compound  space group  system  functional  remark  calculated band-gap energy [eV]  measured
marcasite-type RuP2  -  on the r2SCAN structure  PBE0  -  1.70  optical gap = 0.8 eV (298 K)
Re2O7  P212121  -  B3LYP  it relaxed far from the starting structure  4.61  -
spinel HgIn2S4  -  on the r2SCAN structure  mTASK  -  1.68  band gap = 2.0 eV (spinel, 300 K, direct, optical)
SnF4  I4/mmm  -  PBEsol  -  3.30  -
NaAsS2  P21/c  -  HSE06  -  2.02  band gap = 2.23 eV
pyrite-type OsSe2  -  -  OFR2  -  0.00  -
Fe2MnGa  Fm-3m  -  PBE0  -  0.00  -
DyFeO3  Pnma  -  HSE06+D3  4f levels left out  3.62  DyFeO3 (Pnma): band gap = 2.1 eV (nanostructure)
SbSeI  Pnma  on the r2SCAN+rVV10 structure  DD-RSH-CAM with spin-orbit coupling  -  1.93  optical gap = 1.66 eV (single crystal, 300 K, optical transmission)
antifluorite Li2Te  -  -  revPBE  -  2.65  -
Cs3As  P63cm  on the r2SCAN+rVV10 structure  G0W0@HSE06  -  1.03  -
NiO  Fm-3m  on the r2SCAN+U structure  CAM-B3LYP  -  7.66  band gap = 4.3 eV (rocksalt (cubic))